1. Ag$_{3}$Mg$_{9}$Sr [C2/m, #12], (041)-oriented surface: DFT (r2SCAN) surface energy 0.83 J/m²
2. Ba$_{24}$GeSi$_{7}$O$_{40}$ [I$\bar{4}$m2, #119]: r2SCAN0 density 5.86 g/cm³, energy above competing phases 1 meV/atom
3. Al$_{15}$Cu$_{8}$SbO$_{32}$ [C2/m, #12]: r2SCAN+U net moment 0.00 μB per atom
4. Zn$_{3}$Cu$_{6}$Si [P2$_{1}$/m, #11]: DFT (r2SCAN) shear modulus 41 GPa, Young's modulus 111 GPa
5. diindium trioxide [Pnma, #62]: HSE06 with spin-orbit coupling where it matters, over all directions mean electron mass 0.17 electron masses [experiment: In2O3 (cubic, Ia-3): electron mass 0.3 m_e]
6. Sc$_{3}$Pa [P$\bar{6}$m2, #187]: DFT (r2SCAN) bulk modulus 63 GPa
7. HfZr5C4 [C2/m], compare: mixture: RPBE against the same mixture relaxed again energy in RPBE above the mixture of its competing phases 60 meV per atom
8. NiTeO$_{4}$ [P2$_{1}$/c, #14], (11$\bar{1}$)-oriented surface: DFT (r2SCAN) ionization potential 7.15 eV
9. Pb$_{3}$Gd$_{5}$ [P6$_{3}$/mcm, #193]: r2SCAN+rVV10 energy of formation -0.71 eV per atom
10. Zr2ZnGa3 [Cm], (001) surface: DFT (r2SCAN) surface energy 1.59 J/m²
11. Sn$_{15}$HfZn$_{8}$O$_{40}$ [Cm, #8]: r2SCANh energy of formation -1.82 eV per atom
12. Y4Ga2O [I4/mmm]: r2SCAN+rVV10 volume 22.8 Å³ per atom
13. CoNi2AlSi5 [C2/c]: DFT (r2SCAN) energy of formation -0.45 eV per atom
14. CdSiSb2 [I-42d]: HSEsol net moment 0.00 μB per atom
15. K2MgZnF6 [Fm-3m]: DFT (r2SCAN) energy of formation -3.21 eV per atom
16. Ba2(C3O3N3)(OCN) [P-1]: hybrid DFT (HSE06) energy of formation -1.27 eV per atom
17. La$_{2}$BaF$_{8}$ [C2/m, #12]: PBE0 theoretical least direct gap 9.90 eV, density 5.30 g/cm³, energy above competing phases 26 meV/atom
18. Cu$_{2}$Ni$_{3}$Tb [P6/mmm, #191], (11$\bar{2}$0)-oriented surface, non-spin-polarized: DFT (r2SCAN) work function 4.11 eV
19. BeMg$_{3}$Te$_{4}$ [P$\bar{4}$3m, #215]: DFT (r2SCAN) net moment 0.00 μB per atom
20. Lu$_{4}$Ba$_{3}$O$_{9}$ [R3, #146]: hybrid DFT (HSE06) theoretical band gap 5.00 eV [experiment: band gap 5.64 eV (powder, diffuse reflectance)]
21. V$_{47}$MgN$_{24}$ [Cm, #8]: DFT (PBEsol) density 6.23 g/cm³, energy above competing phases 16 meV/atom, states at Fermi level 0.52 per eV per atom
22. NiWO4 [P2/c]: hybrid DFT (HSE06) largest atomic moment 1.72 μB, magnetisation 0.00 T, lead of parallel spins over the best other order -8 meV per magnetic atom [experiment: ordered moment 2.25 μB (for Ni, by neutron diffraction, on a single crystal)]
23. TiNbRe2 [Fm-3m], (211) surface: DFT (r2SCAN) work function 4.01 eV
24. PtNi$_{2}$Y$_{6}$ [P$\bar{6}$2m, #189]: DFT (r2SCAN) volume 24.1 Å³ per atom